We ran RPA@r2SCAN on nickel boride (NiB) in #62 and found that its formation energy is -0.15 eV/atom. In experiments on NiB (Cmcm), the formation enthalpy is -46 kJ/mol (quoted from thermochemical reference data).

When a (010)-oriented surface of GeS2 in #43 (15.0-Å-thick slab) is calculated with HISS, the calculated band gap is 3.25 eV. As measured, bulk GeS2 (amorphous) has an optical gap of 3.07 eV.

We ran LDA on Y6SiAs2Se3 in #12 and found that its density of states within about 0.4 eV of the Fermi level is 0.288 states/eV per atom.

When a 2D form of hafnium zirconium sulfide (HfZr3S8) in #10 (1 layer thick) is calculated with MGGAC, the calculated smallest direct gap is 1.851 eV.

When hafnium zirconium tin germanide (Hf2Zr4Sn2Ge) in #38 is calculated with SevenNet-0 (machine-learned potential), the formation energy is -0.56 eV/atom.

When KVF2Cl2 in #123 is calculated with r2SCAN, the magnetic moment is 0.33 μB/atom.

When substitutional Au on the Si site (Au_Si) in hafnium silicide (Hf2Si) in #140 (1 out of 8) is calculated with PBEsol, the substitution energy is 1.83 eV.

When a (100)-oriented surface of strontium palladium phosphide (Sr2Pd4P3) in #119 (4.2-Å-thick slab) is calculated with HLE17, the work function is 4.17 eV.

When a neutral Mo monovacancy (V_Mo) in zirconium tungsten molybdenum carbide (Zr2WMoC4) in #10 (32-atom cell, chemical potentials of the pure elements) is calculated with r2SCAN+SOC (remark: doubtful: it includes the strain energy of another functional's geometry), the formation energy is 4.27 eV.

We ran SevenNet-0 (machine-learned potential) on a (010)-oriented surface of Sr-Pt-Zn compound Sr2PtZn in #11 (4.4-Å-thick slab) and found that its surface energy is 0.41 J/m2.

When a neutral Ni interstitial in Y4Ni3Bi8 in P-4m2 (30-atom cell) is calculated with r2SCAN+rVV10, the density of states within about 0.4 eV of the Fermi level is 0.541 states/eV per atom.

We ran PBEsol on a (010)-oriented surface of yttrium gallium telluride (Y6GaTe5) in #12 (19.2-Å-thick slab) and found that its density of states within about 0.2 eV of the Fermi level is 0.534 states/eV per atom.

When the (100) surface of SrCuNiF6 in C2 (10.8 Å film) is calculated with HSE06, the largest spin moment on one atom is 1.792 μB.

When a (110)-oriented surface of Sc-Pt-Ni-Sn compound ScPtNiSn in #216 (9.0-Å-thick slab) is calculated with HSE06, the work function is 3.81 eV.

When barium zirconium oxide (Ba6ZrO8) in #225 is calculated with r2SCAN, the shear modulus (Hill average) is 41.62 GPa, the Young's modulus (Hill average) is 106.5 GPa, the elastic constant C11 is 138.4 GPa, the elastic constant C12 is 51.18 GPa, the elastic constant C44 is 40.36 GPa and the Poisson's ratio (Hill average) is 0.279.

When a neutral Zn monovacancy (V_Zn) (site 3 of 4) in Zn-Ga compound Zn7Ga3 in #2 (30-site supercell) is calculated with PBEsol, the density of states within about 0.4 eV of the Fermi level is 0.282 states/eV per atom.

When a neutral Zn monovacancy (V_Zn) (site 3 of 4) in cadmium zinc oxide (Cd3Zn4O7) in #160 (42-site supercell) is calculated with HSEsol, the net spin moment of the cell is 2 μB and the largest spin moment on one atom is 0.623 μB.

When CdGaSbS in #160 is calculated with PBEsol, the calculated gap between filled and empty levels is 0.058 eV.

We ran HSE06 on a (100)-oriented surface of Ni-Au compound NiAu5 in #12 (8.7-Å-thick slab) and found that its calculated band gap is 0.00 eV.

When tin zinc antimonide (SnZn2Sb2) in #108 is calculated with PET-MAD-S 1.6 (machine-learned potential), the shear modulus (Hill average) is 22.81 GPa, the Young's modulus (Hill average) is 59.49 GPa, the elastic constant C11 is 86.68 GPa, the elastic constant C12 is 38.30 GPa, the elastic constant C13 is 32.48 GPa and the elastic constant C33 is 77.34 GPa.

We ran HSEsol on the Ru-Cu-Al compound Ru7CuAl6 in #123 and found that its density of states within about 0.4 eV of the Fermi level is 0.669 states/eV per atom.

We ran PET-MAD-S 1.6 (machine-learned potential) on the (100) surface of ScHfCu in P4/nmm (6.3 Å film) and found that its surface energy is 1.94 J/m2.

We ran r2SCAN on a (101)-oriented surface of Ca-Pd-Ag compound Ca5Pd4Ag in #123 (10.3-Å-thick slab) and found that its density of states within about 0.2 eV of the Fermi level is 0.445 states/eV per atom.

We ran HSE12s on In4Se3S in #10 and found that its calculated band gap is 1.43 eV.

We ran PET-OMAD-S (machine-learned potential) on a (10-10)-oriented surface of scandium molybdenum arsenide (Sc6MoAs2) in #189 (6.3-Å-thick slab) and found that its surface energy is 1.08 J/m2.

When a neutral Mo monovacancy (V_Mo) (site 2 of 3) in tantalum molybdenum chromium carbide (Ta2Mo3CrC6) in #156 (48-site supercell) is calculated with r2SCAN-L, the density of states within about 0.4 eV of the Fermi level is 0.482 states/eV per atom.

We ran r2SCAN on a (100)-oriented surface of La-Sc-Ga compound LaSc2Ga4 in #71 (8.1-Å-thick slab) and found that its work function is 3.72 eV.

We ran MS1 on Li2AlGaTeSe3 in #1 and found that its hole mass (harmonic mean over directions) is 0.530 m_e.

When NaLi2Lu3Rh3Sb3 in #44 is calculated with WC (remark: doubtful: it includes the strain energy of another functional's geometry), the energy of mixing from LiLuRhSb and NaLuRhSb in the F-43m structure is 4.751 meV/atom.

When TiNbCAs in #187 is calculated with PBEsol (remark: without LO-TO splitting), the highest zone-center phonon is 607 cm-1.

We ran SG4 on a (001)-oriented surface of strontium bismuth arsenide (SrBiAs) in #63 (8.7-Å-thick slab) (remark: doubtful: it includes the strain energy of another functional's geometry) and found that its surface energy is 0.41 J/m2.

We ran PBEsol on Sc4GeS2 in #11 and found that its density of states within about 0.4 eV of the Fermi level is 0.635 states/eV per atom.